1. Ce1 Se3 Tl2 in #11: r2SCAN+rVV10 volume per atom 30.6 A^3/atom
2. triclinic Ag<sub>3</sub>V<sub>2</sub>O<sub>8</sub> in P-1: r2SCAN+U volume per atom 13.4 A^3/atom
3. orthorhombic SrCeO<sub>3</sub>: r2SCAN meta-GGA bulk modulus 123 GPa; vs lab value: bulk modulus 110.1 GPa (orthorhombic perovskite (Pbnm), powder, equation of state)
4. monoclinic PdPtSi<sub>2</sub> in P2<sub>1</sub>/m: r2SCAN meta-GGA total magnetic moment per atom 0.00 μB/atom